DFT results

revPBE run on rock salt strontium telluride (Fm-3m, #225) finished: ΔEf = -1.74 eV per atom
RPBE run on rhombohedral titanium trifluoride finished: ΔEf = -3.25 eV per atom; vs lab value: formation enthalpy = -1436.2 kJ/mol (298 K)
B3LYP run on thortveitite-type manganese pyrophosphate finished: ΔEf = -2.38 eV per atom
DFT-r2SCAN run on α-nickel(II) sulfide (P6_3/mmc, #194) finished: ΔEf = -0.49 eV per atom; vs lab value: formation enthalpy = -92.8 kJ/mol (NiAs type, 298 K)
BEEF-vdW run on rock-salt RbI (Fm-3m) finished: ΔEf = -1.58 eV per atom; vs lab value: formation enthalpy = -334 kJ/mol (cubic, 298 K)
DFT-PBEsol run on low-temperature germanium disulfide (Fdd2, #43) finished: ΔEf = -0.33 eV per atom; vs lab value: GeS2 (P21/c): formation enthalpy = -125 kJ/mol (at 298 K, by fluorine bomb calorimetry)
r²SCAN0 run on NbSe3 (niobium triselenide) (P2_1/m, #11) finished: ΔEf = -0.83 eV per atom
RPBE run on RbBi2 (Fd-3m, #227) finished: ΔEf = -0.26 eV per atom
DFT-HSE06 run on BiTeCl (bismuth tellurochloride) (P6_3mc, #186) finished: ΔEf = -0.63 eV per atom; vs lab value: formation enthalpy = -165.2 kJ/mol (298 K, from decomposition vapour pressure data)
DFT (LDA) run on α-spodumene (LiAlSi2O6) finished: ΔEf = -3.14 eV per atom; vs lab value: formation enthalpy = -3053.5 kJ/mol, or -3.1647 eV/atom (α-spodumene, 298.15 K)
DFT-PBE run on C15 CePt2 finished: ΔEf = -1.00 eV per atom
LAK run on chalcopyrite copper indium telluride finished: ΔEf = -0.42 eV per atom; vs lab value: formation enthalpy = -107.1 kJ/mol